Calculated properties

r2SCAN with independent particles and HSE06's gap, at long wavelengths predicts that monoclinic AgMgF5 (P2_1/m) has a Δn(ω→0) in the IPA of 0.394 and a static refractive index in the independent-particle approximation of 1.65. r2SCAN+rVV10 predicts that hexagonal LiPt2S3 (P6_3mc) has a volumetric mass density of 7.47 g/cm³, an energy above the lowest-energy combination of other phases of 68 meV/atom and an atomization energy per atom of 4.53 eV per atom. PET-MAD, quasi-harmonic to first order (on a structure that the potential relaxed and DFT didn't) gives tetragonal LaOsPO (P4/nmm) an orientationally averaged coefficient of linear thermal expansion α at 300 K from a machine-learned interatomic potential of 6.8 ×10⁻⁶ K⁻¹, an average linear CTE (300–1000 K, MLIP) of 7.3 ×10⁻⁶ K⁻¹, a thermodynamic Grüneisen parameter at 300 K computed with a machine-learned interatomic potential of 1.08, a lattice thermal expansion coefficient (1/a)(da/dT) at 300 K with an ML potential of 8.2 ×10⁻⁶ K⁻¹, a linear thermal expansivity parallel to b at T = 300 K (machine-learned force field) of 8.2 ×10⁻⁶ K⁻¹ and an α_c (300 K, MLIP) of 3.9 ×10⁻⁶ K⁻¹. r2SCAN, of the electrons alone, at long wavelengths gives Na2LiAlF6 (P21/c) a real part of the refractive index of 1.379 and a linear birefringence of 0.001. r2SCAN+rVV10, averaged at 300 K gives CsAu3Se2 (P-3m1) a mean hole effective mass m_h* of 0.59 m_0. r2SCAN+U predicts that ZnFe6O7 (R-3) has a computed E_g (direct) of 1.71 eV. r2SCAN predicts that hexagonal RhPdSi (P-62m) has a formation enthalpy of -0.70 eV per atom. DD-r2SCANH with spin-orbit coupling predicts that monoclinic KI5O12 (C2) has a DD-r2SCANH minimum direct gap minus fundamental gap of 0.03 eV. r2SCAN+rVV10 predicts that monoclinic LuY3C4Cl4 (Cm) has a net magnetic moment μ of 0.00 μB/atom. r2SCAN+rVV10 gives orthorhombic CsHgCl3 (Pmm2) an energy above the lowest-energy combination of other phases of 15 meV/atom. r2SCAN+U predicts that double perovskite Ba2MgWO6 (temperature: 300) has a largest principal value of the r2SCAN+U BTE lattice thermal conductivity tensor at 300 K of 7.50 W m-1 K-1, a r2SCAN+U BTE phonon thermal conductivity κ_ph in the direction of poorest heat conduction at 300 K of 7.50 W m-1 K-1, a lattice thermal conductivity anisotropy κ_max/κ_min at 300 K (r2SCAN+U, BTE) of 1.00, an orientation-averaged κ_ph at 300 K with all elements monoisotopic (Boltzmann transport, r2SCAN with a Hubbard U correction) of 7.57 W m-1 K-1, a mean relative phonon linewidth at 300 K (BTE, r2SCAN+U) of 1.6 % and a proportion of κ_lat due to intermode phonon tunnelling at 300 K (Boltzmann transport, r²SCAN+U) of 4 %. Boltzmann equation in PET-MAD, on a structure that the potential relaxed and DFT didn't predicts that NaRhO2 (R-3m) (temperature: 300) has a coherence (tunnelling) conductivity normalised to total κ_L at 300 K (BTE, MLIP force constants) of 1 %, a 4-phonon scattering normalised by total scattering for heat-transporting modes at 300 K (phonon Boltzmann equation, MLFF) of 11 % and a thermal-conductivity-weighted median phonon mean free path at 300 K from the BTE with a machine-learning interatomic potential of 66.9 nm. r2SCAN predicts that hexagonal Ba3Ir(CN)3 (P6_3/m) has a V/N of 21.6 A^3/atom. r2SCAN gives monoclinic Na2Li4Br3Cl3 (Cm) a net magnetic moment μ of 0.00 μB/atom. r2SCAN+rVV10 gives BaMg4Cd4 (I4/mmm) a V/N of 25.1 A^3/atom. rev-vdW-DF2 predicts that 4H-PbI2 has a computed E_g (direct) of 2.14 eV. Measurements on PbI2 (P63mc) find a band gap of 2.54 eV (nanostructure, 6 nm, 4 K, band-edge exciton photoluminescence peak wavelength). r2SCAN predicts that Ti2TlC MAX phase has a volumetric mass density of 8.49 g/cm³, an energy above the lowest-energy combination of other phases of -43 meV/atom, an atomization energy per atom of 5.45 eV per atom and a N(E_F) of 0.28 per eV per atom. In the lab, it shows a density of 8.63 g/cm³ (theoretical density from lattice parameters). r2SCAN predicts that tetragonal BaCo2P2 (I4/mmm) has a V/N of 17.9 A^3/atom. r2SCAN gives cubic Li2CuAl (F-43m) a bulk modulus (K) of 58 GPa, a G-modulus of 37 GPa and an elastic modulus of 91 GPa. r2SCAN+rVV10, averaged at 300 K predicts that trigonal Si3AsP2Cl3 (P31m) has a mean hole effective mass m_h* of 0.85 m_0. r2SCAN predicts that rhombohedral YNb3S6 (R32) has a volumetric mass density of 4.62 g/cm³, an energy above the lowest-energy combination of other phases of 18 meV/atom and an atomization energy per atom of 5.74 eV per atom. PBEsol with the coupling to phonons predicts that tetragonal Ba2Zn (I4/mmm) has a Sommerfeld coefficient of 13.75 mJ/(mol K²). r2SCAN+rVV10 predicts that Tl2SeO3 (P-3) has a computed band-gap energy of 2.49 eV. r2SCAN+rVV10 predicts that Rb2Au3 (Immm) has a formation enthalpy of -0.29 eV per atom. r2SCAN+rVV10 gives TlInSn2S4 (P2/m) a net magnetic moment μ of 0.00 μB/atom. r2SCAN predicts that NiPtBe2 (Fm-3m) has a phonon-limited resistivity at 300 K along the most conductive direction (r2SCAN) of 5.94 μΩ cm, a ratio of the largest to the smallest principal resistivity calculated with r2SCAN of 1, a phonon-limited resistivity at 77 K from the Ziman formula (r2SCAN) of 0.68 μΩ cm, a phonon-limited temperature coefficient of resistivity α (300 K) of 0.42 % per K, a Drude relaxation time at 300 K (r2SCAN) of 18.7 fs and a r2SCAN plasma frequency of 6.63 eV. PBEsol gives tetragonal HfTe (P4/nmm) an electron-phonon resistivity at 300 K of 69.8 μΩ cm. PBE+D3 gives orthorhombic NaBiBr2F2 (Pmma) a highest hole effective mass in any crystal direction of 20.43 m_0, a DOS effective mass m_d* for holes of 8.17 m_0, a VB1–VB2 splitting at the VBM of 0.05 eV, a smallest separation ΔE_min to the next band for near-edge hole states of 0.00 eV, a heavier-to-lighter carrier mean effective mass ratio of 2.32 and a larger of the average electron and hole effective masses of 2.38 m_0. phonons alone in r2SCAN, at 300 K gives orthorhombic HoCuAl2 (Cmcm) a r2SCAN electron mean free path at 300 K of 10.0 nm. PET-MAD, by classical dynamics at 300 K gives tetragonal BaAu4Cd2 (I4/mmm) (temperature: 800) a coefficient of linear thermal expansion (CLTE) at 300 K from MD simulations using a universal machine-learning potential of 26.5 ×10⁻⁶ K⁻¹. LDA against the same mixture predicts that orthorhombic TiNiB (Cmcm) (compare: mixture) has a LDA energy relative to the mixture of competing phases of 79 meV/atom. r2SCAN predicts that Ca2Mg4Cd5 (Ibam) has a volumetric mass density of 4.63 g/cm³, an energy above the lowest-energy combination of other phases of 40 meV/atom, an atomization energy per atom of 1.68 eV per atom and a N(E_F) of 0.47 per eV per atom.